Calculated properties

According to HSE06, trigonal Th2AsON (P3m1, #156) has a calculated energy band gap of 1.5 eV.
At the r2SCAN level, monoclinic WNbTa3 (C2/m, #12) shows a calculated energy band gap of 0.0 eV.
At the r2SCAN level, orthorhombic MgCa2P2 (Cmc2_1, #36) shows a calculated energy band gap of 1.8 eV.
According to G0W0 with spin-orbit coupling, ternary skutterudite Rh2Ge3S3 (R-3, #148) has a calculated energy band gap of 1.2 eV.
According to r2SCAN, CeIr2B (I41/amd) has a calculated energy band gap of 0.0 eV.
According to PBE0, SrZrSi2O7 (P21/c) has a calculated energy band gap of 7.5 eV.
At the r²SCANh level, wolframite-type zinc molybdate shows a calculated energy band gap of 3.4 eV. As measured, it has a band gap of 3.22 eV (wolframite).
According to HSE06, BaMgF4 (Cmc21) has a calculated energy band gap of 9.2 eV. In experiments on it, the optical gap is 9.5 eV (absorption onset from transmission and excitation spectra).
According to HSE06, Pb7In16SnO40 (Fmm2) has a calculated energy band gap of 1.7 eV.
At the HSE06 level, GdTaO4 (P2/c) shows a calculated energy band gap of 5.7 eV.
At the r²SCANh level, monoclinic RhIn7Cu8Se8S8 (C2, #5) shows a calculated energy band gap of 0.0 eV.
According to G0W0 with spin-orbit coupling, CdI2-type hafnium diselenide has a calculated energy band gap of 1.4 eV. Experiment gives HfSe2 (P-3m1) a band gap of 1.13 eV (1T octahedral layered).
According to GW (G₀W₀@r²SCAN), monoclinic Rb2GeSe3 (C2/m, #12) (start: r²SCAN) has a calculated energy band gap of 3.4 eV.
According to r²SCAN+rVV10, monoclinic AcSBr (P2_1/c, #14) has a calculated energy band gap of 3.7 eV.
At the HSE06 level, triclinic Ti2Ba5N6 (P-1, #2) shows a calculated energy band gap of 2.4 eV.
At the G0W0 with spin-orbit coupling level, chalcopyrite lithium gallium telluride shows a calculated energy band gap of 2.7 eV. When it is measured, the band gap is 2.31 eV (chalcopyrite).
According to HSE06+D3, tetragonal Cd2TeSe (P-4m2, #115) has a calculated energy band gap of 1.4 eV.
According to DD-RSH-CAM with spin-orbit coupling, tetragonal PZT 50/50 (P4mm, #99) has a calculated energy band gap of 3.6 eV.
According to HSE06, orthorhombic Sb2TeSe5 (Cmcm, #63) has a calculated energy band gap of 0.0 eV.
According to HSE06, rhombohedral Cs2PdBr6O18 (R-3, #148) has a calculated energy band gap of 3.5 eV.
At the HSE06 level, rhombohedral Cd4HgTe5 (R3m, #160) shows a calculated energy band gap of 1.0 eV. In the lab, Cd4HgTe5 (alloy, F-43m) shows a band gap of 1.05 eV (300 K, optical transmission).
At the HSE06 level, NaBi5Nb4O18 (Cm) shows a calculated energy band gap of 3.9 eV. As measured, Na0.5Bi2.5Nb2O9 (alloy, Aurivillius, Cmc21) has an optical gap of 3.46 eV (ceramic, 298 K, Tauc-Lorentz gap, spectroscopic ellipsometry).
According to HSE06 with spin-orbit coupling, BiGaO4 (Cmmm) has a calculated energy band gap of 0.9 eV.
At the r2SCAN level, Y2GaAs (Cmcm) shows a calculated energy band gap of 0.0 eV.